Calculated properties

r²SCAN gives rhombohedral LiNiRhCl6 [#146] (element: Li) a mean binding energy of the Li of 4.30 eV per atom, a mean voltage for removing all the Li of 4.30 V, a swelling with the Li, against the emptied crystal of 7.6 %, an energy above rivals with all the Li removed of 25 meV per atom and a mean voltage of taking out all its Li of 4.30 V. r²SCAN predicts that trigonal U9C3P2S4 [#164] has a formation energy of -1.2 eV per atom. r²SCAN gives V3Rh [Pm-3n] a density of 7.94 g/cm³, a cohesive energy of 5.23 eV/atom and a states at Fermi level of 0.50 per eV per atom. PBE gives hexagonal Cs4CdSb2 [#194] a magnetic moment of 0.0 μB per atom. rev-vdW-DF2 predicts that rorisite (CaClF) [#129] has a density of 3.08 g/cm³ and an energy above competing phases of -34 meV/atom. HSEsol gives rhombohedral Al2TeS2 [#160] a magnetic moment of 0.0 μB per atom. PBE gives tetragonal Mn2RhPt2 [#107] a volume of 14 Å³ per atom. PBE gives monoclinic KFeAs2 [#11] a density of 4.22 g/cm³, an energy above competing phases of 71 meV/atom, a cohesive energy of 3.21 eV/atom and a states at Fermi level of 0.66 per eV per atom. r²SCAN gives Lu3Co11B4 [P6/mmm] a formation energy of -0.3 eV per atom. r²SCAN predicts that orthorhombic La2CdAl3 [#25] has a largest atomic moment of 0.21 μB, a magnetisation of 0.08 T, a size of the spin polarisation at Fermi level of 27 % and a lead of parallel spins over the best other order of 6 meV per magnetic atom. PBE gives cubic LaBr [#221] a formation energy of -1.1 eV per atom. PBEsol+DMFT at 600 K, paramagnetic gives orthorhombic Mg5Mn2O8 [#71] (double counting: following, kelvin: 600) a paramagnet's largest lasting local moment along one axis by DMFT of 4.8 μB and a largest instantaneous local moment along one axis by DMFT of 4.82 μB. r2SCAN+rVV10 predicts that NaPd2AlO6 [R3] has a bulk modulus of 177 GPa. PBEsol gives orthorhombic Co2Si a volume of 10 Å³ per atom. In experiments on Co2Si (Pnma), the volume is 10.89 Å³/atom (diffraction). r2SCAN+rVV10 predicts that tetragonal TlAg2I3 [#115] has a volume of 35 Å³ per atom. r²SCAN gives La2Fe2Co12Pt3 [R3m] a largest atomic moment of 3.01 μB, a magnetisation of 1.16 T, a size of the spin polarisation at Fermi level of 66 % and a lead of parallel spins over the best other order of 74 meV per magnetic atom. PBE predicts that tetragonal BaLa2CoO5 [#140] has a density of 6.58 g/cm³, an energy above competing phases of 64 meV/atom and a cohesive energy of 6.07 eV/atom. HSE06 gives trigonal AcTiTaO6 [#163] a magnetic moment of 0.0 μB per atom. PBEsol+DMFT at 600 K with a fixed double counting, paramagnetic gives monoclinic Ba2CoMnO6 [#12] (double counting: fixed, kelvin: 600) a paramagnet's largest lasting local moment along one axis by DMFT of 2.8 μB and a largest instantaneous local moment along one axis by DMFT of 3.06 μB. r2SCAN+rVV10 predicts that orthorhombic YH2Cl [#63] has a density of 3.64 g/cm³, an energy above competing phases of 61 meV/atom and a cohesive energy of 3.97 eV/atom. r2SCAN+U gives cubic Ba2ScUO6 [#225] a volume of 15 Å³ per atom. HSE06 with spin-orbit coupling predicts that HgAt [I4/mmm] has an excess of the least direct gap over the band gap by HSE06 with spin-orbit coupling of 0.31 eV and a narrowing of HSE06's band gap by spin-orbit coupling of 0.47 eV. r2SCAN+rVV10 predicts that monoclinic PtSi2As2 [#9] has a volume of 19 Å³ per atom. r²SCAN gives cubic Co7Al [#225] a density of 8.21 g/cm³, an energy above competing phases of 69 meV/atom, a cohesive energy of 4.65 eV/atom and a states at Fermi level of 0.72 per eV per atom.